DFT results

* Al5InGa2P2As6 (space group Pm): PBEsol D_calc 4.101 g/cc, average nearest-neighbor distance ⟨d_NN⟩ 2.426 Å, unit cell dimension a 5.662 Å, b-axis length 4.011 Å, lattice constant c 16.06 Å, β (conventional cell) 90.08 °
* Y₂Sc₅InN₈ (space group No. 21): mBJ computed largest energy gap near the Fermi level 1.451 eV, computed HOMO-LUMO gap 1.451 eV
* ScMnNi₂P₂ (space group No. 26): PET-OMat-S (machine-learned potential) V/N 13 A^3/atom
* alpha-quartz SiO₂: HSE06 computed band gap 7.4 eV [lab value: band gap 8.6 eV (XPS valence edge plus core-level electron energy loss onset)]